Within hybrid DFT (HSE06), a lutetium-for-calcium substitution (site 1 of 2) in AgBr6Ca2Na (R3, no. 146) (1/6 substitution) is found to have a calculated width of the largest electronic gap close to EF of 3.488 eV, a calculated highest occupied to lowest unoccupied eigenvalue gap of 0.574 eV, a net spin magnetic moment per cell of 1 Bohr magnetons and a largest atomic spin magnetic moment of 0.303 Bohr magnetons. A neutral gallium-site vacancy (3-fold site) in Al4Ga2N3P3 (Cm, no. 8) (24 atoms per supercell) was studied in hybrid DFT (HSE06) (remark: doubtful), where its calculated width of the largest electronic gap close to EF equals 0.873 eV and its net spin magnetic moment per cell equals 1 Bohr magnetons. Within DD-RSH-CAM, an arsenic-for-polonium substitution (6-fold site) in Po3Ra (P4/mbm, no. 127) (1/24 substitution) is found to have a calculated width of the largest electronic gap close to EF of 0.571 eV and a largest atomic spin magnetic moment of 0.233 Bohr magnetons. Experiment gives undoped GaS (hexagonal, P63/mmc) a band gap of 2.59 eV (indirect). A phosphorus-for-sulfur substitution in GaS (Pnnm, no. 58) (1/16 substitution) was studied in SCAN, where its calculated width of the largest electronic gap close to EF equals 1.818 eV and its calculated highest occupied to lowest unoccupied eigenvalue gap equals 0.000 eV. Within DFT (PBEsol), neutral antisite scandium on the indium sublattice (site 1 of 2) in AlInN3Sc (P3m1, no. 156) (36 atoms per supercell) is found to have a calculated width of the largest electronic gap close to EF of 1.411 eV and a calculated highest occupied to lowest unoccupied eigenvalue gap of 1.411 eV. A selenium-for-oxygen substitution in LiNbO2 (P6_3/mmc, no. 194) (1/16 substitution) was studied in hybrid DFT (HSE06), where its calculated width of the largest electronic gap close to EF equals 2.108 eV and its calculated highest occupied to lowest unoccupied eigenvalue gap equals 2.108 eV. Experiment gives Mg0.5Zn0.5O (alloy) a band gap of 4.5 eV (film, metastable solid solution). Within mTASK, MgO2Zn (P6_3mc, no. 186) is found to have a calculated width of the largest electronic gap close to EF of 3.435 eV and a calculated highest occupied to lowest unoccupied eigenvalue gap of 3.435 eV. Within HLE16, a neutral indium-site vacancy (next to 4 S) in AgIn5S4Se4 (P-42m, no. 111) (28 atoms per supercell) (remark: doubtful: the moment doesn't fit the electron count, so bands are partly filled on this k-mesh) is found to have a calculated width of the largest electronic gap close to EF of 1.508 eV and a calculated highest occupied to lowest unoccupied eigenvalue gap of 0.000 eV. Within AM05, a bismuth-for-tellurium substitution (4-fold site) in GaInSTe (Pm, no. 6) (1/8 substitution) is found to have a calculated width of the largest electronic gap close to EF of 0.502 eV and a calculated highest occupied to lowest unoccupied eigenvalue gap of 0.000 eV. A neutral cesium-site vacancy in Be2CsI5 (C2, no. 5) (32 atoms per supercell) was studied in DFT (PBEsol) (remark: doubtful: the moment doesn't fit the electron count, so bands are partly filled on this k-mesh), where its calculated width of the largest electronic gap close to EF equals 3.934 eV and its calculated highest occupied to lowest unoccupied eigenvalue gap equals 0.000 eV. Experiment gives HfO2 (P21/c) a band gap of 6.0 eV (monoclinic, approximate). baddeleyite-type HfO2 was studied in HSE12s, where its calculated width of the largest electronic gap close to EF equals 6.040 eV and its calculated highest occupied to lowest unoccupied eigenvalue gap equals 6.040 eV. A neutral Cu interstitial in Ga4Al2PAs5 (Pm) (24-atom cell) was studied in hybrid DFT (HSE06), where its calculated width of the largest electronic gap close to EF equals 1.510 eV and its calculated highest occupied to lowest unoccupied eigenvalue gap equals 0.000 eV. As measured, undoped GaO4Ta (P2/c) has a band gap of 4.61 eV (powder, diffuse reflectance). A fluorine-for-oxygen substitution (next to 1 Ga and 2 Ta) in GaO4Ta (Cmmm, no. 65) (1/16 substitution) was studied in DFT (PBEsol), where its calculated width of the largest electronic gap close to EF equals 1.861 eV and its calculated highest occupied to lowest unoccupied eigenvalue gap equals 0.000 eV. CdCsLiTe2 (I-4m2, no. 119) was studied in DFT-LDA, where its calculated width of the largest electronic gap close to EF equals 1.408 eV and its calculated highest occupied to lowest unoccupied eigenvalue gap equals 1.408 eV. A neutral nitrogen-site vacancy in Ca2HN (Fd-3m, no. 227) (32 atoms per supercell) was studied in PBEsol0, where its calculated width of the largest electronic gap close to EF equals 1.131 eV and its calculated highest occupied to lowest unoccupied eigenvalue gap equals 0.000 eV. A neutral tellurium-site vacancy (site 4 of 4) in Cd5HgTe6 (R3, no. 146) (24 atoms per supercell) was studied in DD-r²SCANH, where its calculated width of the largest electronic gap close to EF equals 1.689 eV and its calculated highest occupied to lowest unoccupied eigenvalue gap equals 1.689 eV. When undoped Ge2In2O7 (C2/m) is measured, the band gap is 4.43 eV. Within r²SCAN+rVV10, a calcium-for-indium substitution in thortveitite-type Ge2In2O7 (C2/m, no. 12) (1/6 substitution) is found to have a calculated width of the largest electronic gap close to EF of 2.449 eV and a calculated highest occupied to lowest unoccupied eigenvalue gap of 0.546 eV. Within HSE12s, a neutral cobalt interstitial defect in Ba2LaO6Ru (R-3, no. 148) (30 atoms per supercell) (remark: not the ground state) is found to have a calculated width of the largest electronic gap close to EF of 1.476 eV, a calculated highest occupied to lowest unoccupied eigenvalue gap of 0.000 eV, a net spin magnetic moment per cell of 8 Bohr magnetons and a largest atomic spin magnetic moment of 1.677 Bohr magnetons. Neutral antisite magnesium on the zinc sublattice in CdMgO4Zn2 (Cmmm, no. 65) (32 atoms per supercell) was studied in AK13, where its calculated width of the largest electronic gap close to EF equals 2.137 eV and its calculated highest occupied to lowest unoccupied eigenvalue gap equals 2.137 eV. Within HISS+SOC, Pt substituting for Ni in a sheet of NiS2 (1 in 8) is found to have a calculated width of the largest electronic gap close to EF of 3.082 eV and a calculated highest occupied to lowest unoccupied eigenvalue gap of 3.082 eV. Within hybrid DFT (HSE06), Al2SrTe4 (I422, no. 97) is found to have a calculated width of the largest electronic gap close to EF of 2.205 eV and a calculated highest occupied to lowest unoccupied eigenvalue gap of 2.205 eV. Within DD-r²SCANH, a germanium-for-tin substitution in MgS4SnTl2 (I-42m, no. 121) (1/4 substitution) is found to have a calculated width of the largest electronic gap close to EF of 1.935 eV and a calculated highest occupied to lowest unoccupied eigenvalue gap of 1.935 eV. Within PBE0, Cd2SeTe (P3m1) is found to have a calculated width of the largest electronic gap close to EF of 1.682 eV and a calculated highest occupied to lowest unoccupied eigenvalue gap of 1.682 eV. I substituting for Te (site 1 of 5) in Cd8Se3Te5 (P3m1) (6.67% I) was studied in hybrid DFT (HSE06), where its calculated width of the largest electronic gap close to EF equals 0.860 eV and its calculated highest occupied to lowest unoccupied eigenvalue gap equals 0.000 eV.